DFT results

| Compound | Symmetry | System | Functional | Remark | ω_max(Γ) [cm-1] | measured |
|---|---|---|---|---|---|---|
| SnGe₃SeTe₃ | Pm, no. 6 | - | rVV10 | without LO-TO splitting | 194 | - |
| Sr₄AsBiO | I4mm, no. 107 | - | DFT (PBEsol) | without LO-TO splitting | 305 | - |
| AlN (aluminum nitride) | - | - | r2SCAN+D3(BJ) | without LO-TO splitting | 747 | AlN (F-43m): highest zone-centre phonon 646 cm⁻¹ (film, infrared spectroscopic ellipsometry) |
| YTiIrZn | F-43m, no. 216 | - | hybrid DFT (HSE06) | without LO-TO splitting | 220 | - |
| Nb₄W | I4/m, no. 87 | +1.5% biaxial strain parallel to (001) | HSE12 | doubtful: the k-mesh, or the interpolation on it, may be too coarse; without LO-TO splitting | 226 | - |
| Li2ScTlS2Se2 | P1 | - | hybrid DFT (HSE06) | without LO-TO splitting | 349 | - |
| Ge2Si | Imm2 | - | DFT (PBEsol) | without LO-TO splitting | 401 | - |
| CdGa₄Bi₄Te | R3m, no. 160 | +3% (11-20) biaxial strain, out-of-plane dimension fixed | PET-OMat-S+D3(BJ) (machine-learned potential) | without LO-TO splitting | 174 | - |
| B2 PdIn | - | +2% biaxial strain parallel to (111) | PET-MAD-S 1.6 (machine-learned potential) | without LO-TO splitting | 145 | - |
| Zn₆HgSe₃Te₄ | R3m, no. 160 | - | DFT (r2SCAN) | without LO-TO splitting | 228 | - |
| SnGe5Si2 | Cmm2 | +4.5% biaxial strain in the (001) plane | GFN1-xTB (tight binding) | without LO-TO splitting | 312 | - |
| AuIn2AsTe2 | I-4m2 | - | DFT (r2SCAN) | without LO-TO splitting | 202 | - |
| Sc₂Zn₄AlGa₃ | C222, no. 21 | fixed Y₂Zn₄AlGa₃ cell | PET-OMat-S (machine-learned potential) | without LO-TO splitting | 286 | - |
| CsLiZnO₂ | I-4m2, no. 119 | - | MACE-MPA-0+D3(BJ) (machine-learned potential) | without LO-TO splitting | 484 | - |
| CoPd₃ | P4/mmm, no. 123 | -2% biaxial strain parallel to (001) | DFT (PBEsol) | without LO-TO splitting | 259 | - |
| Ni₂AgGe | P4/mmm, no. 123 | - | DFT (PBEsol) | without LO-TO splitting | 262 | - |
| Bi2AlO4F | C2/m | - | SevenNet-0 (machine-learned potential) | without LO-TO splitting | 646 | - |
| MnNi | Cmmm, no. 65 | - | PET-OMat-S (machine-learned potential) | without LO-TO splitting | 264 | - |
| Nb5Mo | Cmmm | - | MACE-MPA-0 (machine-learned potential) | without LO-TO splitting | 226 | - |
| VW₂ | I4/mmm, no. 139 | applied [001]–[110] shear of +4.5% | MACE-MPA-0 (machine-learned potential) | without LO-TO splitting | 284 | - |
| HfZrS₂Te₂ | Cm, no. 8 | - | HSE06+D3(BJ) | without LO-TO splitting | 318 | - |
| Cd4ZnTe5 | I-4m2 | - | LC-ωPBE | without LO-TO splitting | 192 | - |
| Ti₆PdAu | Pm-3, no. 200 | - | DFT (r2SCAN) | without LO-TO splitting | 296 | - |
| ScGa4AlAs6 | P3m1 | - | PET-OMAD-S (machine-learned potential) | without LO-TO splitting | 365 | - |
| YNbO₄ (yttrium niobate) | F-43m, no. 216 | - | BEEF-vdW | without LO-TO splitting | 923 | YNbO4 (M fergusonite (monoclinic), C2/c): highest zone-centre phonon 815 cm⁻¹ (powder, Raman-active modes only, Raman spectroscopy) |
| Mg4CuGa | I422 | -3% biaxial strain in the (100) plane | PET-MAD-S 1.6 (machine-learned potential) | without LO-TO splitting | 286 | - |
| YCs₂BiSeS₃ | Pm, no. 6 | - | DFT (r2SCAN) | without LO-TO splitting | 249 | - |
| PtAg3 | Pm-3m | - | DFT (r2SCAN) | without LO-TO splitting | 177 | - |
| LuCoC₂ | Amm2, no. 38 | applied [001]–[010] shear of +1.5% | DFT (PBEsol) | doubtful: the differences between the cells may be largely numerical noise or rounding; without LO-TO splitting | 1325 | - |
| MnCo2CuN | P4/mmm | - | DFT (PBEsol) | without LO-TO splitting | 598 | - |
| LiICl2 | R-3m | - | DFT (PBEsol) | doubtful: it relaxed to a cell whose proportions differ from the given one's by over 8%; without LO-TO splitting | 450 | - |
| HfNb₂Mo₃ | Amm2, no. 38 | - | PET-MAD-S 1.6 (machine-learned potential) | without LO-TO splitting | 223 | - |